{"compound": "L12 TiPt3", "method": "GGA-PBEsol", "DOS within ~0.4 eV of E_F [states/eV per atom]": 0.765}
{"compound": "Mo2AlSiGe2", "space_group": "Amm2, orthorhombic", "method": "HSE", "DOS within ~0.4 eV of E_F [states/eV per atom]": 0.342}
{"compound": "LiInSe2", "space_group": "R-3m, rhombohedral", "experiment": "LiInSe2 (Pna21): band gap = 2.83 eV (300 K, UV-vis-NIR transmission)", "method": "HSE", "calculated E_g^dir [eV]": 1.862}
{"compound": "MgTi2Sn", "space_group": "P4/mmm, tetragonal", "system": "Pb_Mg, on 1 of 8 sublattice sites", "method": "WC", "remark": "doubtful: it includes the strain energy of another functional's geometry", "substitution energy [eV]": 0.4}
{"compound": "NaMgAsO4", "space_group": "I-4, tetragonal", "system": "Mo_As, on 1 of 5 sublattice sites", "method": "r²SCAN", "lattice constant a [Å]": 5.230, "c lattice constant [Å]": 7.892, "average distance from the impurity site to the 4 nearest atoms [Å]": 1.833, "change in average atomic volume [%]": 1.996}
{"compound": "BaY2S3", "space_group": "P-3m1", "system": "Sc substituting for Y, 1 in 8", "method": "PET-MAD-S 1.6 (machine-learned potential)", "substitution energy [eV]": 0.6}
{"compound": "Bi2Sb4S4Te5", "space_group": "Cm, monoclinic", "method": "r²SCAN+D3(BJ)", "remark": "doubtful: the gap is so narrow that the bands may be inverted", "hole effective mass (harmonic mean over directions) [m_e]": 0.165}
{"compound": "Sr2LaMg3Pd6Hg3", "space_group": "F222", "method": "r²SCAN", "ΔH_f [eV per atom]": -0.6}
{"compound": "Ho2CN2O2", "space_group": "P-3m1", "system": "Lu substituting for Ho, 1 in 8", "method": "GGA-PBEsol", "lattice constant a [Å]": 3.674, "c lattice constant [Å]": 8.088, "average distance from the impurity site to the 7 nearest atoms [Å]": 2.326, "change in average atomic volume [%]": -0.560}
{"compound": "CsAgTeCl6 (11-20) surface", "space_group": "P312, trigonal", "system": "film thickness 6.9 Å", "method": "LDA", "EA [eV]": 4.7}
{"compound": "Sb4ScBi3Se6Te6", "space_group": "Pm, monoclinic", "method": "PET-OMAD-S+D3(BJ) (machine-learned potential)", "bulk modulus K [GPa]": 46}
{"compound": "Ir5Al6", "space_group": "Immm", "system": "(001) surface, 6.3 Å film", "method": "GGA-PBEsol", "surface formation energy [J/m²]": 2.0}
{"compound": "SbVS4", "space_group": "C2/m, monoclinic", "system": "two-dimensional structure, 1 monolayer", "method": "rVV10", "remark": "doubtful: the cell's symmetry or starting geometry may have kept it from a lower structure", "ΔH_f [eV per atom]": -0.5}
{"compound": "Rb2AuCl", "space_group": "R-3m", "method": "GGA-PBEsol", "ΔH_f [eV per atom]": -1.0}
{"compound": "Zr2Zn3", "space_group": "Cmcm, orthorhombic", "method": "LDA", "DOS within ~0.2 eV of E_F [states/eV per atom]": 0.995}
{"compound": "RhPd3Te6", "space_group": "R3, rhombohedral", "system": "Fe_Pd (site 2 of 3), on 1 of 12 sublattice sites", "method": "GGA-PBEsol", "remark": "doubtful", "substitution energy [eV]": 0.8}